Calculated properties

chalcopyrite lithium indium disulfide by r2SCAN+rVV10 => atomic volume 22.5 Å³ per atom [measured: LiInS2 (Pna21): volume = 22.43 Å³/atom (diffraction)]
W2InN5 [P42/mnm] by DFT (r2SCAN) => D_calc 7.80 g/cm3, energy relative to competing phases 381 meV atom⁻¹, cohesive energy per atom 5.28 eV atom⁻¹
IrCo2Mn [P4/mmm] by DFT (r2SCAN) => magnetization M 1.06 μB/atom
GeTaWS7 [P2/m] by r2SCAN+rVV10 => magnetization M 0.00 μB/atom